Crystal & Symmetry & Case & Theory & Remark & Highest-frequency Γ mode without LO–TO splitting [cm-1] & experimental value \\
\hline
CoCuAl & Imma, no. 74 & - & MACE-MPA-0 (machine-learned potential) & without LO-TO splitting & 390 & - \\
NbPt2 & Fd-3m & - & PET-OMat-S (machine-learned potential) & without LO-TO splitting & 288 & - \\
Au$_2$CdSiSe$_4$ & I$\bar{4}$2m, no. 121 & - & r2SCAN & without LO-TO splitting & 385 & - \\
LaFeSi$_3$ & I4mm, no. 107 & - & MACE-MPA-0 (machine-learned potential) & without LO-TO splitting & 376 & - \\
Ti$_2$Al$_3$ & I4/mmm, no. 139 & - & PET-OMat-S (machine-learned potential) & without LO-TO splitting & 329 & - \\
VMoSiC3 & P3m1 & - & PET-MAD-S 1.6 (machine-learned potential) & without LO-TO splitting & 769 & - \\
Al$_3$W$_3$Mo$_2$ & Cmm2, no. 35 & - & MACE-MPA-0 (machine-learned potential) & without LO-TO splitting & 333 & - \\
Pt$_3$Ag$_5$ & P4/mmm, no. 123 & - & EAM (force field) & without LO-TO splitting & 171 & - \\
AgReO$_4$ & I4$_1$cd, no. 110 & - & MACE-MPA-0+D3(BJ) (machine-learned potential) & without LO-TO splitting & 934 & AgReO4 (I41/a): highest zone-centre phonon 943 cm⁻¹ (powder, Raman) \\
SnGe3Se3Te & Amm2 & - & SevenNet-l3i5 (machine-learned potential) & without LO-TO splitting & 178 & - \\
LiHfRhGe & F$\bar{4}$3m, no. 216 & - & MACE-MPA-0 (machine-learned potential) & without LO-TO splitting & 440 & - \\
Zr2Ir3CuSi4 & P-4m2 & - & PET-OMat-S (machine-learned potential) & without LO-TO splitting & 439 & - \\
AgCu2Cl4 & P-42m & - & GFN1-xTB (tight binding) & without LO-TO splitting & 262 & - \\
Rb$_2$KCu$_3$Bi$_2$ & R$\bar{3}$m, no. 166 & - & PBEsol & without LO-TO splitting & 220 & - \\
RuNi$_3$Cu$_4$ & P$\bar{4}$m2, no. 115 & - & PBEsol & without LO-TO splitting & 276 & - \\
Li2SnSTe2 & P3m1 & - & MACE-MPA-0 (machine-learned potential) & without LO-TO splitting & 248 & - \\
TaNb$_2$C & Cmmm, no. 65 & - & r2SCAN & without LO-TO splitting & 752 & - \\
SrBi2TiO6 & R3 & - & MACE-MPA-0 (machine-learned potential) & without LO-TO splitting & 597 & - \\
Pb3Mg2S5 & I4/mmm & - & MACE-MPA-0 (machine-learned potential) & without LO-TO splitting & 344 & - \\
Al$_3$PAsSb & P3m1, no. 156 & - & PET-OMat-S (machine-learned potential) & without LO-TO splitting & 409 & - \\
InGaSb2 & P3m1 & - & r2SCAN & without LO-TO splitting & 208 & - \\
Sc$_2$GaAlN$_4$ & I$\bar{4}$, no. 82 & uniaxial [110] strain of +3%, laterally clamped & PBEsol & without LO-TO splitting & 613 & - \\
Pb$_5$SSe$_3$Te & I4mm, no. 107 & - & MACE-MPA-0 (machine-learned potential) & without LO-TO splitting & 215 & - \\
SrCo2SiGe & I4mm & - & PBEsol & without LO-TO splitting & 396 & - \\